Computed values

orthorhombic Ga3AlAs2Sb2 in Pmm2, No. 25, +1.6% biaxial strain in the (100) plane, other dimensions held; MACE-MPA-0+D3(BJ) (machine-learned potential) (remark: without LO-TO splitting); top zone-centre optical mode: 315 cm^-1
tetragonal Cu2InBSe4 in I-4, No. 82; PBEsol; lowest optical-branch frequency at the BZ center (negative for an imaginary mode): 57.74 cm^-1
orthorhombic Nb2CoNi5 in C222, No. 21; r²SCAN; enthalpy of formation: -0.21 eV per atom
tetragonal Pd3Al2 in I4/mmm, No. 139; HSE06; lowest optical-branch frequency at the BZ center (negative for an imaginary mode): 93.66 cm^-1
MgFeNi2C in P4/mmm, -0.5% uniaxial strain along [100]; MACE-MPA-0 (machine-learned potential); lowest optical-branch frequency at the BZ center (negative for an imaginary mode): 104.8 cm^-1
orthorhombic SrMgZn2HF7 in Amm2, No. 38; optB86b-vdW (remark: doubtful: it includes the strain energy of another functional's geometry); enthalpy of formation: -2.72 eV per atom
cubic Ca3Zn in Pm-3m, No. 221, on the lattice of Ca3Mg; r²SCAN (remark: without LO-TO splitting); top zone-centre optical mode: 193 cm^-1
cubic LaFeO3 in Pm-3m; PBEsol (remark: doubtful); enthalpy of formation: -2.47 eV per atom [measured: LaFeO3 (Pnma): formation enthalpy -1351 kJ/mol (compiled experimental thermochemistry)]
orthorhombic YGeNO2 in Imma, No. 74; HSE06; calculated band gap: 2.88 eV
AlB7N8 in P3m1, +0.5% biaxial strain in the (0001) plane; GFN1-xTB (tight binding); energy relative to the unstrained structure: 0.844 meV atom⁻¹; mean biaxial stress (tension positive): 4.091 GPa
tetragonal ScLaRu2Sn2 in P4mm, No. 99; MACE-MPA-0 (machine-learned potential); C44: 4.05 GPa; ν_VRH: 0.362
orthorhombic W2AgRh in Pmm2, No. 25; PET-OMat-S (machine-learned potential); lowest optical-branch frequency at the BZ center (negative for an imaginary mode): 57.52 cm^-1